Compound	Symmetry	Case	Functional	Remark	Calculated bandgap [eV]	measured
Ba4Mg2CuAuSn4	Imm2, orthorhombic	-	HSE12s	-	0.00	-
In4Al3P4Bi3	R3m, rhombohedral	-	rVV10	-	0.00	-
2Ha-TaSe2	-	shear strain of +1.12% between the [1-100] and [0001] directions	LDA	-	0.00	unstrained TaSe2 (P63/mmc): band gap = 0 eV (a metal, no gap)
NbRhPb	F-43m, cubic	-	revM06	-	2.82	-
YZn2Ga2	I4/mmm, tetragonal	-	r2SCAN+SOC	-	0.00	-
GaAl2N3	I-4m2, tetragonal	uniaxial strain ε = -4.5% along [001]	r2SCAN	-	3.75	GaAl2N3 (alloy, P63mc): band gap = 4.87 eV (film, optical transmittance and reflectance)
Na2MoF5	P4/mmm, tetragonal	-	GW (G0W0@r2SCAN)	not the ground state	4.19	-
Ir2RhAl3	Cmmm, orthorhombic	biaxially strained by -1% in the (001) plane	PBEsol	-	0.00	-
FeCoNi2	P4/mmm, tetragonal	biaxially strained by -1% in the (001) plane	OFR2	-	0.00	-
HgB2C8N8	P-3m1, trigonal	biaxially strained by -1.5% in the (0001) plane	PBEsol0	-	7.08	-
ordered CsSnBr0.25Cl2.75	Pm, monoclinic	-	PBEsol	-	2.94	-
LaBiCu2O2Te2	P4mm, tetragonal	-	HSE06	-	0.68	-